Computed values

* Cd₂Zr₃O₈ (space group #12): r2SCAN calculated minimum direct band gap 3.899 eV
* ZrP2O6H2 (space group P-3m1): HSE06+D3(BJ) calculated minimum direct band gap 6.161 eV
* AlBN2 (space group P3m1): GW (G₀W₀@PBE) calculated minimum direct band gap 6.650 eV
* SrTe₃ (space group #113): B1WC calculated minimum direct band gap 1.706 eV
* C7H7IO4 (space group P-1): r2SCAN+D4 calculated minimum direct band gap 2.688 eV
* SnSiGe2 (space group Pmc21): HSE06 calculated minimum direct band gap 0.385 eV
* zinc telluride (space group #181), -3% biaxial strain parallel to (10-10): PBEsol calculated minimum direct band gap 0.377 eV; vs lab value: unstrained ZnTe (zincblende, F-43m): band gap 2.28 eV (300 K)
* CsRbCu4Cl4I2 (space group Pm): HSE06 calculated minimum direct band gap 3.450 eV
* wurtzite gallium(III) arsenide (space group #186), shear strain of +5.4% between the [0001] and [1-100] directions: TPSSh calculated minimum direct band gap 1.053 eV, median ħω of optical transitions 4.381 eV; vs lab value: unstrained GaAs (F-43m): band gap 1.35 eV (direct)
* BaSnV2O8 (space group P-3m1), on the lattice of BaTiV2O8: HSE12 calculated minimum direct band gap 5.531 eV
* BiTaO4 (space group P-4m2): PBE0@PBE calculated minimum direct band gap 3.393 eV; vs lab value: BiTaO4 (P-1): band gap 3.06 eV (powder, UV-vis diffuse reflectance)
* anti-K2NiF4-type Ca₄Bi₂O: WC calculated minimum direct band gap 1.123 eV
* NaScS₂ (space group #166), +3% uniaxial strain parallel to [11-20]: HSE06 calculated minimum direct band gap 3.468 eV
* Ruddlesden–Popper Ba₃Hf₂S₇ (space group #139): r2SCAN calculated minimum direct band gap 1.380 eV
* Ag₂InAsSe₄ (space group #82), cell parameters taken from Ag₂InAsTe₄: mTASK calculated minimum direct band gap 1.615 eV
* C₈H₂₆Al₂N₄ (space group #2): evGW@r2SCAN calculated minimum direct band gap 7.057 eV
* indium niobate (space group #13), +1.5% uniaxial strain parallel to [010]: HSE06 calculated minimum direct band gap 4.894 eV, median ħω of optical transitions 8.822 eV
* W₃Se₃S₂Te (space group #8), shear strain of +6.75% between the [100] and [010] directions: r2SCANh calculated minimum direct band gap 1.844 eV, median ħω of optical transitions 4.964 eV
* Al₅InP₂As₄ (space group #156): HSE06 calculated minimum direct band gap 2.045 eV, hole effective mass (harmonic mean over directions) 0.309 m_0
* In₄Ga₂AlAs₇ (space group #5), -1.6% biaxial strain parallel to (001): HSE06 calculated minimum direct band gap 1.004 eV, ΔE vs. the undeformed cell 5.017 meV atom⁻¹, average of the two in-plane principal stresses (tension taken as positive) -1.877 GPa
* magnesium sesquicarbide (space group #12): r2SCAN calculated minimum direct band gap 2.645 eV
* IrSbTe (space group P213), -1% biaxial strain in the (111) plane: PBEsol calculated minimum direct band gap 1.026 eV
* C₁₆H₈N₂ (space group #2), at p = 1 GPa: rVV10 calculated minimum direct band gap 1.337 eV
* 8H-zinc(II) sulfide, -1.2% biaxial strain parallel to (11-20): HSE06 calculated minimum direct band gap 3.355 eV, ΔE vs. the undeformed cell 2.683 meV atom⁻¹, average of the two in-plane principal stresses (tension taken as positive) -1.636 GPa; vs lab value: unstrained ZnS (8H, P63mc): band gap 3.83 eV
* NaAg₂AlF₆ (space group #225), at p = 3 GPa: HSE06 calculated minimum direct band gap 4.795 eV, hole effective mass (harmonic mean over directions) 3.310 m_0
* CH₄P₂Se (space group #18), at p = 0.5 GPa: rVV10 calculated minimum direct band gap 0.984 eV
* HfZr2S5Te (space group P1), +2% biaxial strain in the (001) plane, other dimensions held: rev-vdW-DF2 calculated minimum direct band gap 1.116 eV
* rosiaite (lead metaantimonate), -3% biaxial strain parallel to (0001): r2SCAN calculated minimum direct band gap 3.365 eV
* Al2O6BrCl (space group R3m), on the lattice of Tl2O6BrCl: r2SCAN0+SOC calculated minimum direct band gap 4.212 eV
* Cs₂Hg₂Br₂I₃Cl (space group #6), +1.6% strain along the [001] axis, no transverse cell relaxation: evGW0@r2SCAN (remark: doubtful: the cell may not be fully relaxed) calculated minimum direct band gap 4.272 eV
* CsYbO2 (space group R-3m): HSE06 (remark: 4f levels left out) calculated minimum direct band gap 4.105 eV, hole effective mass (harmonic mean over directions) 1.053 m_0
* Pb₂CaB₆O₁₂ (space group #148), -0.75% biaxial strain parallel to (0001): HSE06 calculated minimum direct band gap 5.721 eV